Computed values

According to PBEsol, hexagonal beryllium in P6₃/mmc, No. 194 ((0001) in-plane biaxial strain of +1.6%) has a relative change in the (0001) interplanar spacing of -0.048 %.

According to PET-MAD-S 1.6+D3(BJ) (machine-learned potential), tetragonal niobium phosphide in I4₁md, No. 109 (-4.5% biaxial strain parallel to (100), zero out-of-plane strain) has a lowest ω_opt(Γ) (< 0 if imaginary) of 201.2 cm^-1.

According to PET-OMat-S (machine-learned potential), PtCu3Sn4 in P2/m has a lowest ω_opt(Γ) (< 0 if imaginary) of 42.61 cm^-1.

According to PBEsol, rhombohedral AgLaO₂ in R3̄m, No. 166 (at a pressure of 5 GPa) has a volume strain ε_V of -4.380 %.

Experiment gives TiC (Fm-3m) a volume of 10.13 Å³/atom (diffraction). According to PBE, hexagonal titanium carbide in P6₃/mmc, No. 194 has an atomic volume of 12.1 Å3/atom.

At the r2SCAN level, tetragonal MoWSi₄ in I4₁/amd, No. 141 shows an enthalpy of formation of -0.39 eV atom⁻¹.

At the PBE level, LuYO3 in P3m1 (-0.5% uniaxial strain along [11-20]) shows a total energy per atom referenced to zero strain of 0.066 meV/atom and a σ (uniaxial, tension positive) of -0.279 GPa.

According to LDA, trigonal AlGaN₂ in P3m1, No. 156 (P3m1 configuration, 38% heteroatomic pairs) (remark: doubtful: it includes the strain energy of another functional's geometry) has an E − E(P3m1 order, 25% unlike pairs) of 0.483 meV/atom.

At the r2SCAN level, monoclinic Pt₈Ge₃Si₅ in Pm, No. 6 (uniaxial strain ε = -1% along [100]) shows a longest center-to-vertex distance in the Ge coordination polyhedron of 2.940 angstrom and a mean transverse strain ε_trans of 0.351 %.

At the PBE level, trigonal B₃PAsSb in P3m1, No. 156 shows a lowest ω_opt(Γ) (< 0 if imaginary) of 105.0 cm^-1, an average high-frequency dielectric constant of 10.36 and a mean long-wavelength refractive index of 3.218.

At the PBE level, monoclinic SiGe₂P₄ in P2₁/m, No. 11 shows an enthalpy of formation of 0.19 eV atom⁻¹.

At the PBE0@PBE level, a two-dimensional (2D) nanosheet of germanium monosulfide shows an electron affinity (EA) of 2.77 eV.

At the PBE+D3(BJ) level, tetragonal Li₃Cl₂F in I4/mmm, No. 139 shows a calculated lowest direct band-gap energy E_dir of 6.381 eV.

According to PBEsol, tetragonal HfTi₂BaO₆ in P4/mmm, No. 123 has an enthalpy of formation of -2.83 eV atom⁻¹.

According to MACE-MPA-0 (machine-learned potential), Li2CdSiO4 in C2221 (+1.5% uniaxial strain along [001]) has a total energy per atom referenced to zero strain of 0.778 meV/atom and a σ (uniaxial, tension positive) of 1.350 GPa.

According to LDA, monoclinic AlBAs₂ in Cm, No. 8 has an enthalpy of formation of 0.11 eV atom⁻¹.

According to rigid-ion Morse (force field), monoclinic GeZrO₄ in P2₁/c, No. 14 has a lowest ω_opt(Γ) (< 0 if imaginary) of 166.2 cm^-1.

According to r2SCAN, cubic cesium germanium bromide has a C44 of 11.78 GPa, a Poisson's ratio from the Hill-averaged bulk and shear moduli of 0.257, a longitudinal sound velocity v_l (polycrystalline) of 3.245 km/s, an aggregate shear-wave velocity V_S of 1.856 km/s and a Debye temperature (elastic) of 189.8 K.

According to Tersoff (force field), 4H-Ge in P63/mmc (+2.25% biaxial strain in the (10-10) plane, other dimensions held) has a lowest ω_opt(Γ) (< 0 if imaginary) of 74.32 cm^-1.

According to r2SCAN, orthorhombic Mn₄Y₂Ba₂O₁₁ in Cmmm, No. 65 has a net magnetization of 0.84 μ_B/atom.

According to PET-OMat-S (machine-learned potential), rhombohedral GaTlCo₄Mn₂ in R3̄m, No. 166 has a Hill shear modulus of 70.02 GPa, a Young's modulus (Voigt–Reuss–Hill average) of 179.7 GPa, a C11 of 260.0 GPa, a C12 of 87.69 GPa, a C13 of 76.14 GPa and a C33 of 243.7 GPa.

According to PET-MAD-S 1.6 (machine-learned potential), trigonal Ru₂Mo₂CAs₃ in P3m1, No. 156 has a C44 of 92.69 GPa, a Poisson's ratio from the Hill-averaged bulk and shear moduli of 0.316, a longitudinal sound velocity v_l (polycrystalline) of 5.265 km/s, an aggregate shear-wave velocity V_S of 2.732 km/s and a Debye temperature (elastic) of 378.1 K.

At the PBEsol level, IrNiGe2 in Pmn21 (+2% biaxial strain in the (001) plane, other dimensions held) shows an average nearest-neighbour interatomic distance of 2.422 angstrom, a min. Ge–1NN distance of 2.419 angstrom and a longest center-to-vertex distance in the Ge coordination polyhedron of 2.608 angstrom.

At the SevenNet-l3i5 (machine-learned potential) level, cubic TiHgCs₂F₆ in Fm3̄m, No. 225 (at a pressure of 3 GPa) shows an atomic volume of 21.1 Å3/atom.